First-principles data

C10H16N2O8Pd [P1, triclinic], at 0.5 GPa
functional: rVV10
lattice constant a: 4.764 Å
lattice constant b: 5.080 Å
lattice constant c: 13.43 Å
density: 2.143 g/cm³
mean distance to the nearest neighbour: 1.149 Å
shortest distance from C to its first shell of neighbours: 1.096 Å
measured: C10H16N2O8Pd (P1): a = 4.886, b = 5.16, c = 13.365 Å (single crystal, 200 K, single-crystal X-ray diffraction, on the paper's own axes)

PdInSn4 [P4/mmm]
functional: DFT-PBEsol
volume: 25.8 Å³/atom

Cd3ZnS2Te2 [R3m, rhombohedral], +1% biaxial strain parallel to (0001)
functional: optB88-vdW
volume: 29.9 Å³/atom

CdSnSb2 [Amm2]
functional: DFT-PBEsol
density of states within about 0.4 eV of the Fermi level: 0.241 states/eV per atom
energy relative to the I-42d order: 41.39 meV/atom

3R-silver gallium oxide
functional: WC
volume: 12.1 Å³/atom
measured: AgGaO2 (Pna21): volume = 13.59 Å³/atom (293 K, diffraction)

AgCu2I4 [P-42m, tetragonal], -1% biaxial strain parallel to (110)
functional: hybrid DFT (HSE06)
calculated band gap: 0.00 eV

Zr3S3Se2Te [P3m1, trigonal], -1.6% biaxial strain parallel to (0001)
functional: rev-vdW-DF2
density of states within about 0.2 eV of the Fermi level: 0.231 states/eV per atom
energy relative to the unstrained cell: 5.642 meV/atom
mean in-plane stress, positive in tension: -2.226 GPa

Ti2RuNiAs2 [I-42d, tetragonal]
functional: hybrid DFT (HSE06)
calculated band gap: 0.89 eV

VPd5Te [P4/mmm, tetragonal], ε_[001] = +0.75%, uniaxial
functional: CHGNet 0.3.0 (machine-learned potential)
volume: 17.2 Å³/atom

La2Rh2PdSn3 [Amm2, orthorhombic], -1% biaxial strain parallel to (001)
functional: SevenNet-l3i5 (machine-learned potential)
volume: 23.7 Å³/atom

C18H10Cl2O2S2 [P21/c]
functional: DFT (LDA)
calculated band gap: 1.07 eV

Sc2Cu2GeSiSb2 [P-4m2, tetragonal]
functional: PET-OMat-S (machine-learned potential)
elastic constant C44: 50.39 GPa
Poisson's ratio (Hill average): 0.275
longitudinal speed of sound in a polycrystal: 4.747 km/s
transverse speed of sound in a polycrystal: 2.645 km/s
elastic Debye temperature: 331.0 K

Ca3Fe2O5Cl2 [I4/mmm, tetragonal]
functional: DFT-PBEsol
remark: doubtful
energy of formation: -2.20 eV/atom

LaCu5 [F-43m, cubic], at the lattice parameters of LaAg5
functional: AM05
density of states within about 0.2 eV of the Fermi level: 0.705 states/eV per atom

hexagonal close-packed aluminum
functional: AM05
density of states within about 0.2 eV of the Fermi level: 0.425 states/eV per atom
mean Fermi velocity: 14.71 10⁵ m/s

Fe5Ga2Sn [I4/mmm]
functional: MACE-MPA-0 (machine-learned potential)
remark: doubtful: it relaxed to a cell whose proportions differ from the given one's by over 8%
lowest optical phonon at the zone centre (negative if imaginary): 81.13 cm⁻¹